DFT results

HfMoPt4 (Pmmm, No. 47) by r²SCAN-L => electronic density of states near the Fermi level (within about 0.2 eV) 0.567 states/eV per atom
Cd4SSe2Te (R3m, No. 160) by mTASK => electronic density of states near the Fermi level (within about 0.2 eV) 0.100 states/eV per atom
Mg5SSeTe3 (R3m, No. 160), +1.6% uniaxial deformation along [0001], cell otherwise fixed by RS-DDH+SOC => calculated band gap 2.61 eV
plumbous chloride (P21/m, No. 11), (100)-plane biaxial strain: +0.5% by vdW-DF2 => volume per atom 32.3 Å3/atom; vs experimental value: unstrained PbCl2 (Pnma): volume = 25.91 Å³/atom (diffraction)
KTlS2 (I4/mcm, No. 140) by r2SCAN meta-GGA => highest Γ-point phonon frequency of the simulation cell 303.6 1/cm
HfV2S4Se2 (P-3m1) by rVV10 => formation enthalpy -1.07 eV atom⁻¹
MoNiAl2 (Fm-3m, No. 225), (001) plane strained biaxially by +3%, remaining dimensions unchanged by GGA-PBEsol => electronic density of states near the Fermi level (within about 0.2 eV) 0.931 states/eV per atom, ⟨vF⟩ 3.536 10⁵ m/s, direction-averaged Drude plasma frequency 5.278 eV, bare in-plane plasma frequency ωp,ab 5.329 eV, c-axis Drude plasma frequency 5.175 eV, direction-averaged ρλ 7.310 10⁻¹⁶ Ω m²
Na2Be2AsP (Imma) by DD-PBE0 => calculated band gap 2.14 eV